Computed values

- CdZnO2 (P-4m2, #115): PBEsol elastic modulus C44 35.89 GPa, ν_VRH 0.406, polycrystalline longitudinal elastic wave velocity vl 4.992 km s⁻¹, S-wave velocity of the polycrystalline material 1.987 km s⁻¹, θD from elastic constants 278.7 K
- B2 cobalt monoaluminide (Pm-3m, #221): LDA elastic modulus C44 159.7 GPa, ν_VRH 0.243, polycrystalline longitudinal elastic wave velocity vl 7.573 km s⁻¹, S-wave velocity of the polycrystalline material 4.410 km s⁻¹, θD from elastic constants 656.4 K; vs experiment: Debye temperature = 630 K (calorimetric, adiabatic low-temperature calorimetry)
- bismuth oxytelluride (I4/mmm, #139): MACE-MPA-0 (machine-learned potential) elastic modulus C44 24.75 GPa
- InGa4N4Sb (R3m, #160): MACE-MPA-0 (machine-learned potential) elastic modulus C44 0.74 GPa, ν_VRH 0.359
- Cs5AgSe3 (P-62m): PET-OMat-S (machine-learned potential) elastic modulus C44 0.59 GPa, ν_VRH 0.414, polycrystalline longitudinal elastic wave velocity vl 1.871 km s⁻¹, S-wave velocity of the polycrystalline material 0.718 km s⁻¹, θD from elastic constants 66.66 K
- thorium monosulphide (Fm-3m, #225): r2SCAN elastic modulus C44 12.45 GPa, ν_VRH 0.354
- hexagonal gadolinium sesquioxide (P-3m1, #164): PET-OMat-S+D3(BJ) (machine-learned potential) elastic modulus C44 73.83 GPa
- Zn4SeTe3 (P3m1): SevenNet-l3i5 (machine-learned potential) elastic modulus C44 17.03 GPa, ν_VRH 0.318, polycrystalline longitudinal elastic wave velocity vl 3.676 km s⁻¹, S-wave velocity of the polycrystalline material 1.901 km s⁻¹, θD from elastic constants 208.2 K
- Pd6Ge2Si (P-6, #174): MACE-MPA-0 (machine-learned potential) elastic modulus C44 71.78 GPa, ν_VRH 0.370, polycrystalline longitudinal elastic wave velocity vl 4.539 km s⁻¹, S-wave velocity of the polycrystalline material 2.060 km s⁻¹, θD from elastic constants 279.1 K
- Li2TaNbO6 (R-3, #148): PET-OMAD-S (machine-learned potential) elastic modulus C44 100.9 GPa, ν_VRH 0.236, polycrystalline longitudinal elastic wave velocity vl 6.560 km s⁻¹, S-wave velocity of the polycrystalline material 3.856 km s⁻¹, θD from elastic constants 579.9 K
- CaZnO2 (R3m, #160): MACE-MPA-0+D3(BJ) (machine-learned potential) elastic modulus C44 10.38 GPa, ν_VRH 0.405
- Co6PtNi (P4/mmm): SevenNet-0 (machine-learned potential) elastic modulus C44 88.91 GPa, ν_VRH 0.358, polycrystalline longitudinal elastic wave velocity vl 5.113 km s⁻¹, S-wave velocity of the polycrystalline material 2.405 km s⁻¹, θD from elastic constants 356.7 K
- copper indium ditelluride (P3m1, #156): PBEsol elastic modulus C44 10.95 GPa
- elemental ruthenium (Fm-3m, #225): PBE elastic modulus C44 247.7 GPa, ν_VRH 0.243, polycrystalline longitudinal elastic wave velocity vl 6.764 km s⁻¹, S-wave velocity of the polycrystalline material 3.943 km s⁻¹, θD from elastic constants 542.8 K; vs experiment: Ru (P63/mmc): transverse speed of sound = 3.93 km/s (single crystal, 295 K); Ru (hcp, P63/mmc): Poisson's ratio = 0.251, longitudinal speed of sound = 6.53 km/s (293 K); Ru (hexagonal, P63/mmc): Debye temperature = 600 K
- WZ aluminium arsenide: MACE-MPA-0 (machine-learned potential) elastic modulus C44 29.12 GPa, ν_VRH 0.323, estimated Vickers hardness (empirical correlation) 5.205 GPa, polycrystalline longitudinal elastic wave velocity vl 6.046 km s⁻¹, S-wave velocity of the polycrystalline material 3.095 km s⁻¹, θD from elastic constants 360.3 K; vs experiment: AlAs (F-43m): Poisson's ratio = 0.27, longitudinal speed of sound = 5.7 km/s (approximate, derived from GaAs/AlAs superlattice line frequencies with elastic model, along growth axis, Raman folded acoustic phonons); AlAs (sphalerite, F-43m): Debye temperature = 417 K; AlAs (zincblende, F-43m): Vickers hardness = 5 GPa
- CSi9 (I-4, #82): SevenNet-0 (machine-learned potential) elastic modulus C44 46.72 GPa, ν_VRH 0.313, estimated Vickers hardness (empirical correlation) 5.934 GPa, polycrystalline longitudinal elastic wave velocity vl 7.700 km s⁻¹, S-wave velocity of the polycrystalline material 4.017 km s⁻¹, θD from elastic constants 510.1 K